CuSe2Cl (P21/c): theory against experiment

Band gap
- experiment: 1.6 eV (optical gap, single crystal, 298 K, spectral reflectance)
- experiment: 1.45 eV
- calculated, HSE06+D3(BJ): 1.56 eV
- calculated, r2SCAN+D3(BJ): 0.73 eV
- calculated, PBEsol+D3: 0.63 eV
- calculated, DFT-HSE06: 1.54 eV
- calculated, rVV10: 0.48 eV
- calculated, DFT (LDA): 0.57 eV
- calculated, HISS+SOC: 1.90 eV
- calculated, r2SCAN+rVV10: 0.71 eV
- calculated, r2SCAN-L: 0.65 eV
- calculated, r2SCAN+D3(BJ)-ATM: 0.74 eV
- calculated, r2SCAN+D4: 0.75 eV